DFT results

Li12MgZn12In4Ge16 (I-43m); DFT (PBEsol); average volume per atom 18.4 A^3/atom
HfTi2TaN4 (I4/mmm); DFT (r2SCAN); average volume per atom 10.4 A^3/atom
Sc4HfN5 (I4/m); DFT (r2SCAN); average volume per atom 11.4 A^3/atom
Ba4Pb3Ti4Nb4O24 (R-3m); DFT (r2SCAN); average volume per atom 13.2 A^3/atom
CeHf2O6 (P-31m); DFT (r2SCAN); average volume per atom 13.6 A^3/atom
Ga4Al2P4S3 (Cmc21); hybrid DFT (HSE06); average volume per atom 21.4 A^3/atom
Mn2GeO4 (Fd-3m); r2SCAN+U; average volume per atom 11.2 A^3/atom
TmHO (R-3m); DFT (r2SCAN); average volume per atom 11.8 A^3/atom
Sr6Cu2O9 (P4/mnc); r2SCAN+U; average volume per atom 15.0 A^3/atom
Bi12O17(CO3) (R3); hybrid DFT (HSE06); average volume per atom 16.4 A^3/atom
BaSr7Ti8O24 (Pm-3m); r2SCANh; average volume per atom 11.9 A^3/atom
AgHgCdInS4 (I-4); r2SCAN+rVV10; average volume per atom 24.8 A^3/atom
Sr3LaTi4N8 (P21/m); DFT (r2SCAN); average volume per atom 14.3 A^3/atom
RbSc5Te8 (C2/m); hybrid DFT (HSE06); average volume per atom 32.0 A^3/atom
YGeI (P-3m1); DFT (r2SCAN); average volume per atom 30.6 A^3/atom
cubic ZnS; hybrid DFT (HSE06); average volume per atom 20.0 A^3/atom; vs measured: volume 19.84 Å³/atom (diffraction)
Y2CS (R-3m); hybrid DFT (HSE06); average volume per atom 18.9 A^3/atom
BeTe (P42/mnm); DFT (r2SCAN); average volume per atom 23.8 A^3/atom
K2CdTiSe4 (I-42m); r2SCANh; average volume per atom 27.8 A^3/atom
TiNbC2 (P4/mmm); DFT (PBEsol); average volume per atom 10.5 A^3/atom
BeSiSb2 (Pna21); DFT (r2SCAN); average volume per atom 24.6 A^3/atom
BaCdTe2 (Pnma); r2SCAN+rVV10; average volume per atom 36.8 A^3/atom
BeAlSnP3 (Imm2); DFT (r2SCAN); average volume per atom 20.4 A^3/atom
In4AsSe3 (Pm-3m); DFT (r2SCAN); average volume per atom 24.4 A^3/atom